Computed values

With r2SCAN+rVV10, we obtain for ZrWSe₄ [#194] a cell volume per atom of 25 Å³ per atom.
With r2SCAN+rVV10, we obtain for CoAuSe₂ [#166] a cell volume per atom of 19 Å³ per atom.
With r2SCAN+rVV10, we obtain for ZnScInSe₄ [#74] a cell volume per atom of 24 Å³ per atom.
Calculations on CoPd₅Si₂ [#11] with r2SCAN yield a cell volume per atom of 14 Å³ per atom.
Calculations on LiB3O5 [P21] with r2SCAN yield a cell volume per atom of 7 Å³ per atom. In experiments on LiB3O5 (Pna21), the volume is 8.90 Å³/atom (293 K, diffraction).
Calculations on Mg₂MoSe₃ [#1] with r2SCAN+rVV10 yield a cell volume per atom of 20 Å³ per atom.
With r2SCAN, we obtain for Ga2ZrO3 [P21/c] a cell volume per atom of 14 Å³ per atom.
Calculations on CaLaO₂ [#129] with r2SCAN yield a cell volume per atom of 16 Å³ per atom.